{"formula": "MgBe2Se3", "sg": "Cc", "xc": "r2SCAN", "Eg (r2SCAN, 300 K) [eV]": 2.96}
{"formula": "Cu3La3Sb4", "sg": "I-43d", "xc": "r2SCAN", "Eg (r2SCAN, 300 K) [eV]": 0.34}
{"formula": "X1-yttrium orthosilicate", "xc": "r2SCAN", "Eg (r2SCAN, 300 K) [eV]": 4.56, "measured": "Y2SiO5 (C2/c): optical gap = 6.69 eV (8 K)"}
{"formula": "TiFe2Si", "sg": "Fm-3m", "xc": "r2SCAN", "Eg (r2SCAN, 300 K) [eV]": 0.69, "measured": "TiFe2Si (full Heusler L2_1, Fm-3m): band gap = 0.4 eV (film, 300 K, optical absorption)"}
{"formula": "FeSi-type RuSi", "sg": "P213", "xc": "r2SCAN", "Eg (r2SCAN, 300 K) [eV]": 0.18, "measured": "band gap = 0.31 eV (activated resistivity)"}
{"formula": "ordered MgSe0.5S0.5", "sg": "R-3m", "xc": "r2SCAN", "Eg (r2SCAN, 300 K) [eV]": 2.40}
{"formula": "chalcopyrite Ga0.5Al0.5As", "xc": "r2SCAN", "Eg (r2SCAN, 300 K) [eV]": 1.60}
{"formula": "FeAl3 (iron trialuminide)", "sg": "P4_2/mnm", "xc": "r2SCAN", "Eg (r2SCAN, 300 K) [eV]": 0.19}